HSE predicts that LiSr2CuBi2 (P-6m2) has a calculated VBM–CBM gap of 0.42 eV. M06-SX predicts that InAlPAs (Pmm2) (on the lattice of InGaPAs) has a calculated VBM–CBM gap of 1.77 eV. HSE gives CaBiSe3 (C2/m) (on the lattice of BaBiSe3) a calculated VBM–CBM gap of 1.56 eV. HSE gives In3GaNSb3 (Pm) a calculated VBM–CBM gap of 0.00 eV. optB88-vdW predicts that W2MoSi6 (Fmmm) has a calculated VBM–CBM gap of 0.00 eV. HSE predicts that CaMg2Au2 (I4/mmm) has a calculated VBM–CBM gap of 0.00 eV. GGA-PBEsol predicts that CrC (Fm-3m) (-1.6% biaxial strain in the (110) plane) has a calculated VBM–CBM gap of 0.00 eV. HSE gives MgNbZn2 (Fm-3m) a calculated VBM–CBM gap of 0.00 eV. HISS+SOC gives In2GaAlSb3P (P1) a calculated VBM–CBM gap of 1.06 eV. GGA-PBEsol predicts that HfTi3C2 (Pm) has a calculated VBM–CBM gap of 0.00 eV. DD-RSH-CAM predicts that Sc3InAl2N6 (P-3m1) has a calculated VBM–CBM gap of 2.70 eV. PBE0 gives Li2ClI (I-42d) (+3% biaxial strain in the (001) plane, other dimensions held) a calculated VBM–CBM gap of 6.02 eV. r²SCAN gives Th4N4BrCl3 (I4mm) a calculated VBM–CBM gap of 2.87 eV. HSE predicts that RbScO2 (P63/mmc) (at 4.5 GPa) has a calculated VBM–CBM gap of 5.10 eV. LDA gives ScAl3N4 (Pm) a calculated VBM–CBM gap of 3.54 eV. LDA gives K2PtSe2 (Immm) a calculated VBM–CBM gap of 0.77 eV. r²SCAN+rVV10 predicts that cobalt monotelluride (CoTe) (P63/mmc) has a calculated VBM–CBM gap of 0.00 eV. HISS gives TiCo3Ga4 (P4/mmm) (on the lattice of MnCo3Ga4) a calculated VBM–CBM gap of 0.00 eV. rSCAN predicts that pyrite-type magnesium difluoride has a calculated VBM–CBM gap of 8.06 eV. When MgF2 (P42/mnm) is measured, the band gap is 12.4 eV (reflectance). GGA-PBEsol predicts that AgScSe2 (I-42d) (on the lattice of AgInSe2) has a calculated VBM–CBM gap of 1.58 eV. HSE predicts that RbLaSSe (R3m) (on the lattice of CsLaSSe) has a calculated VBM–CBM gap of 3.23 eV. r²SCAN gives TaPbSe2 (P-6m2) a calculated VBM–CBM gap of 0.00 eV. In the lab, TaPbSe2 (P-6m2) shows a band gap of 0 eV (a metal, no gap). GGA-PBEsol gives Mg2AlBiO6 (R3) a calculated VBM–CBM gap of 1.61 eV. HSE predicts that Al4NPAs2 (Amm2) (on the lattice of Ga4NPAs2) has a calculated VBM–CBM gap of 0.00 eV.